Simulation summary

Formula	Space group	Case	Functional	Result	experiment
KFeCr2O8	C2/m	-1% biaxial strain in the (001) plane	DFT-PBE	unit cell dimension a 8.855 Å; unit-cell edge length b 5.473 Å; lattice parameter c 7.905 Å; ρ 2.839 g/cm^3; mean nearest-neighbor separation 1.780 Å; shortest Cr nearest-neighbour distance 1.619 Å	-
TiSiC2	R3m, #160	-	DFT-PBE	unit cell dimension a 3.192 Å; lattice parameter c 16.11 Å; ρ 3.506 g/cm^3; mean nearest-neighbor separation 1.939 Å	-
HfZr3O8	P-4m2	+1.5% biaxial strain in the (001) plane	DFT-PBEsol	unit cell dimension a 3.632 Å; lattice parameter c 10.27 Å; ρ 7.113 g/cm^3; mean nearest-neighbor separation 2.086 Å; shortest O nearest-neighbour distance 2.078 Å; distance from oxygen to the furthest atom in its first coordination sphere 2.089 Å	-
TiTaN2	P4/mmm, #123	-	DFT-PBEsol	unit cell dimension a 3.047 Å; lattice parameter c 4.288 Å; ρ 10.71 g/cm^3; mean nearest-neighbor separation 2.144 Å; shortest Ta nearest-neighbour distance 2.144 Å; distance from tantalum to the furthest atom in its first coordination sphere 2.155 Å	-
InGa2As3	Imm2, #44	under biaxial strain of +1% in the (010) plane	DFT-PBEsol	unit cell dimension a 4.139 Å; unit-cell edge length b 12.22 Å; lattice parameter c 5.864 Å; ρ 5.363 g/cm^3; mean nearest-neighbor separation 2.484 Å; shortest As nearest-neighbour distance 2.456 Å	-
Ba2LaCu3O7	Pmmm	at 5 GPa	DFT-r2SCAN	unit cell dimension a 3.841 Å; unit-cell edge length b 3.888 Å; lattice parameter c 11.56 Å; ρ 6.887 g/cm^3; mean nearest-neighbor separation 2.084 Å; shortest O nearest-neighbour distance 1.841 Å	Ba2LaCu3O7 (Pmmm): a = 3.897, b = 3.934, c = 11.791 Å (X-ray powder diffraction, on the paper's own axes)
ordered Mg0.875Zn0.125O	P2/m, #10	under biaxial strain of -3% in the (010) plane	DFT-PBE	unit cell dimension a 5.058 Å; unit-cell edge length b 3.060 Å; lattice parameter c 9.687 Å; ρ 4.089 g/cm^3; mean nearest-neighbor separation 2.061 Å; shortest O nearest-neighbour distance 2.052 Å	-
Si2As2O	Cmc21, #36	-	DFT-PBEsol	unit cell dimension a 10.40 Å; unit-cell edge length b 6.312 Å; lattice parameter c 6.017 Å; ρ 3.734 g/cm^3; mean nearest-neighbor separation 1.944 Å; shortest O nearest-neighbour distance 1.674 Å	-
EuPt2B2	C2/c	-	PBE+U	unit cell dimension a 9.156 Å; unit-cell edge length b 5.775 Å; lattice parameter c 7.390 Å; β angle of the conventional unit cell 127.5 degrees	-
TaMo2N3	P-3m1, #164	at 6 GPa	DFT-r2SCAN	unit cell dimension a 3.104 Å; lattice parameter c 7.331 Å; ρ 11.26 g/cm^3; mean nearest-neighbor separation 2.159 Å; shortest N nearest-neighbour distance 2.141 Å; distance from nitrogen to the furthest atom in its first coordination sphere 2.206 Å	-
cubic perovskite SrSnO3	-	-	DFT-PBE	unit cell dimension a 4.112 Å; ρ 6.074 g/cm^3; mean nearest-neighbor separation 2.226 Å; shortest Sr nearest-neighbour distance 2.908 Å; distance from strontium to the furthest atom in its first coordination sphere 2.908 Å	SrSnO3 (orthorhombic, Pnma): density 6.56 g/cm³ (powder, X-ray density)
NiAs-type SnCu	-	at 3 GPa	DFT-PBEsol	unit cell dimension a 4.077 Å; lattice parameter c 4.937 Å; ρ 8.518 g/cm^3; mean nearest-neighbor separation 2.563 Å; shortest Sn nearest-neighbour distance 2.658 Å; distance from tin to the furthest atom in its first coordination sphere 2.658 Å	SnCu (P63/mmc) at ambient pressure: a = 4.19, c = 5.086 Å (diffraction)
ordered Zr0.5Ti0.5O2	P21/m, #11	-	DFT-PBE	unit cell dimension a 5.369 Å; unit-cell edge length b 3.460 Å; lattice parameter c 7.414 Å; ρ 5.027 g/cm^3; mean nearest-neighbor separation 1.977 Å; β angle of the conventional unit cell 103.0 degrees	Zr0.5Ti0.5O2 (orthorhombic, Pbcn): density 5.06 g/cm³
Pb7Bi2VO12	C2, #5	-	PBE+U	unit cell dimension a 11.68 Å; unit-cell edge length b 13.21 Å; lattice parameter c 6.312 Å; β angle of the conventional unit cell 101.2 degrees	-
HfWTi2O8	P-4m2	-	DFT-PBE	unit cell dimension a 3.922 Å; lattice parameter c 9.832 Å; ρ 6.434 g/cm^3; mean nearest-neighbor separation 1.984 Å; shortest Hf nearest-neighbour distance 2.032 Å; distance from hafnium to the furthest atom in its first coordination sphere 2.144 Å	-
MnCoPtNi	Pmmm, #47	under biaxial strain of +3% in the (001) plane	DFT-PBEsol	unit cell dimension a 3.696 Å; unit-cell edge length b 3.718 Å; lattice parameter c 3.581 Å; ρ 12.41 g/cm^3; mean nearest-neighbor separation 2.573 Å; shortest Pt nearest-neighbour distance 2.573 Å	-
ordered Ga0.875Al0.125N	P-4m2, #115	-	DFT-PBEsol	unit cell dimension a 3.171 Å; lattice parameter c 17.91 Å; ρ 5.780 g/cm^3; mean nearest-neighbor separation 1.938 Å	-
CdZnP2S6	C2, #5	under biaxial strain of -1% in the (001) plane	PBE+D3(BJ)	unit cell dimension a 5.997 Å; unit-cell edge length b 10.39 Å; lattice parameter c 6.741 Å; ρ 3.572 g/cm^3; mean nearest-neighbor separation 2.148 Å; shortest Zn nearest-neighbour distance 2.541 Å	-
BaCuP	P63/mmc, #194	-	DFT (LDA)	unit cell dimension a 4.090 Å; lattice parameter c 9.152 Å; ρ 5.809 g/cm^3; mean nearest-neighbor separation 2.670 Å; shortest Ba nearest-neighbour distance 3.288 Å; distance from barium to the furthest atom in its first coordination sphere 3.288 Å	a = 4.239 Å (X-ray diffraction)
orthorhombic PtGe	-	-	DFT-PBE	unit cell dimension a 5.830 Å; unit-cell edge length b 3.744 Å; lattice parameter c 6.185 Å; ρ 13.17 g/cm^3; mean nearest-neighbor separation 2.512 Å; shortest Pt nearest-neighbour distance 2.512 Å	a = 5.719, b = 3.697, c = 6.084 Å (diffraction, on the paper's own axes)
TiTaSi4	F222, #22	under biaxial strain of +1% in the (010) plane	DFT-r2SCAN	unit cell dimension a 4.835 Å; unit-cell edge length b 8.277 Å; lattice parameter c 8.674 Å; ρ 6.528 g/cm^3; mean nearest-neighbor separation 2.559 Å; shortest Si nearest-neighbour distance 2.538 Å	-
KLaMnO4	P4/nmm, #129	-	PBE+U	unit cell dimension a 3.840 Å; lattice parameter c 13.32 Å	-
TaPI	P-6m2, #187	P-6m2 site ordering, fraction of unlike pairs = 30%	r2SCAN+D3(BJ)	unit cell dimension a 3.555 Å; lattice parameter c 12.10 Å; ρ 8.496 g/cm^3; mean nearest-neighbor separation 2.663 Å	-
TaNb2N3	P-6m2, #187	-	DFT-r2SCAN	unit cell dimension a 2.949 Å; lattice parameter c 8.645 Å; ρ 10.43 g/cm^3; mean nearest-neighbor separation 2.227 Å; shortest N nearest-neighbour distance 2.225 Å; distance from nitrogen to the furthest atom in its first coordination sphere 2.237 Å	-